When O9Pb3Sn2Ti (Pm, #6) ((001) in-plane biaxial strain of +1.6%) is calculated with SCAN, the theoretical lowest direct bandgap is 2.279 eV.
When RbSn2PCl6 (P4/mmm) (+1.2% biaxial strain in the (100) plane) is calculated with MACE-MPA-0 (machine-learned potential), the E(ε) − E(0) is 1.656 meV per atom and the avg. in-plane stress (+ = tension) is 0.666 GPa.
When NbSe8Ta (P422, #89) ((001) in-plane biaxial strain of -1.5%) is calculated with PET-OMAD-S (machine-learned potential), the E(ε) − E(0) is 4.186 meV per atom and the avg. in-plane stress (+ = tension) is -2.117 GPa.
We ran DFT (PBE) on BaSr2Ru3O9 (P4/mmm) (-3% uniaxial strain along [100], other dimensions held) and found that its net spin moment is 0.34 Bohr magnetons per atom.
As measured, Hf3N4 (I-43d) has a band gap of 1.8 eV (at an unstated temperature, by x-ray absorption and emission). We ran DFT (LDA) on Hf3N4 (Fd-3m) and found that its theoretical lowest direct bandgap is 0.971 eV.
We ran DFT (PBEsol) on Mg4S9Ta2 (P-3c1, #165) and found that its direction-averaged hole mass mh (harmonic mean) is 0.547 m0, its Hill shear modulus is 16.92 GPa, its Hill-averaged Young's modulus is 47.20 GPa, its C11 is 116.0 GPa and its C12 is 59.04 GPa.
When a two-dimensional structure of Cl2I2MnPb is calculated with HSE03, the VBM depth below vacuum is 6.60 eV.
When Mo5N6W (C2/m, #12) (applied [100]–[001] shear of +3.38%) is calculated with PET-OMAD-S (machine-learned potential), the E(ε) − E(0) is 10.30 meV per atom and the τ_shear is 9.873 GPa.